Simulation summary

With SCAN, we obtain for CeRh₃ (Pm3̄m) a volume of 16.2 Å³/atom. In the lab, it shows a volume of 16.28 Å³/atom (diffraction). Calculations on Mg₇Si₄O₁₄(OH)₂ (C2) with r²SCAN0 yield a volume of 9.1 Å³/atom. As measured, Mg7Si4O14(OH)2 (Pmma) has a volume of 9.28 Å³/atom (diffraction). With HSE06, we obtain for Nb₄AlC₃ MAX phase a volume of 12.8 Å³/atom. Calculations on EuPd₂Si₂ (I4/mmm) with r²SCAN0 yield a volume of 17.9 Å³/atom. With rev-vdW-DF2, we obtain for NbMn2 (P63/mmc) a volume of 13.0 Å³/atom. Calculations on K₂EuGeSe₅ (P2₁/c) with r2SCAN yield a volume of 29.2 Å³/atom. Measurements on it find a volume of 29.22 Å³/atom (167 K, diffraction). With optB88-vdW, we obtain for TbInO₃ (terbium indate) (P6₃cm) a volume of 14.4 Å³/atom. Experimentally, it has a volume of 14.14 Å³/atom (273 K, diffraction). Calculations on calcite-type cadmium(II) carbonate with vdW-DF-cx yield a volume of 11.5 Å³/atom. Experiment gives CdCO3 (R-3c) a volume of 11.39 Å³/atom (diffraction). Calculations on Cd2SnO4 (Pbam) with rev-vdW-DF2 yield a volume of 12.9 Å³/atom. Experiment gives it a volume of 12.51 Å³/atom (diffraction). With HSE06, we obtain for Tl₂Hg₃S₄ (C2/c) a volume of 28.7 Å³/atom. Measurements on it find a volume of 25.07 Å³/atom (293 K, diffraction). With OFR2, we obtain for A15 V₃Sn (Pm3̄n) a volume of 14.9 Å³/atom. In the lab, it shows a volume of 15.39 Å³/atom (diffraction). Calculations on EuOs4Sb12 (Im-3) with PBE+D3 yield a volume of 23.8 Å³/atom.